Calculations on stannite-type Cu<sub>2</sub>CdSiTe<sub>4</sub> (+3% biaxial strain in the (110) plane) with r2SCAN+D3(BJ)-ATM yield a cell volume per atom of 28.7 A^3/atom.
Calculations on Co<sub>5</sub>Ga (Cmmm) with N12 yield a cell volume per atom of 10.8 A^3/atom.
Calculations on ZnIn<sub>2</sub>GeN<sub>4</sub> (Pm) with DFT-PBEsol yield a cell volume per atom of 13.5 A^3/atom.
Calculations on Nb2Ga3Pd3 (C222) with MACE-MPA-0 (machine-learned potential) (remark: doubtful: it relaxed to a cell whose proportions differ from the given one's by over 8%) yield a cell volume per atom of 16.1 A^3/atom.
With DFT-HSE06, we obtain for La<sub>2</sub>AlGaO<sub>6</sub> (R-3) a cell volume per atom of 11.3 A^3/atom.
Calculations on As2Se3 (C2/m) (-1.5% uniaxial strain along [100]) with HSE06+D3(BJ) yield a cell volume per atom of 22.0 A^3/atom. When unstrained As2Se3 (C2/m) is measured, the volume is 23.13 Å³/atom (diffraction).
With DFT-HSE06, we obtain for VZn<sub>3</sub> (Fm-3m) a cell volume per atom of 14.8 A^3/atom. When VZn3 (Pm-3m) is measured, the volume is 14.24 Å³/atom (diffraction).
Calculations on cubic GeTe with DFT-r2SCAN yield a cell volume per atom of 26.7 A^3/atom. In experiments on GeTe (Fm-3m), the volume is 27.16 Å³/atom (diffraction).
With SevenNet-l3i5 (machine-learned potential), we obtain for Cu<sub>2</sub>Au<sub>2</sub>SnPbO<sub>4</sub> (C2) a cell volume per atom of 15.8 A^3/atom.
Calculations on Ag<sub>3</sub>TiF<sub>7</sub> (R3m) (+2% uniaxial strain along [11-20]) with DFT-PBEsol yield a cell volume per atom of 13.1 A^3/atom.
With DFT-PBEsol, we obtain for calcite-type ScBO<sub>3</sub> a cell volume per atom of 10.0 A^3/atom. Measurements on it find a volume of 9.93 Å³/atom (diffraction).
Calculations on AgAlS<sub>2</sub> (P3m1) (-0.8% biaxial strain in the (11-20) plane) with SOGGA yield a cell volume per atom of 17.5 A^3/atom. Measurements on unstrained AgAlS2 (P3m1) find a volume of 18.14 Å³/atom (diffraction).
Calculations on SbPO4 (Cmcm) with SevenNet-l3i5 (machine-learned potential) yield a cell volume per atom of 14.4 A^3/atom.
With DFT-r2SCAN, we obtain for ScCo2NiC (P4/mmm) a cell volume per atom of 11.0 A^3/atom.
With SevenNet-0 (machine-learned potential), we obtain for FeCo2NiN (P4/mmm) a cell volume per atom of 10.4 A^3/atom.
With MACE-MPA-0 (machine-learned potential), we obtain for ScInGaN3 (P3m1) (-0.75% uniaxial strain along [0001]) a cell volume per atom of 11.3 A^3/atom.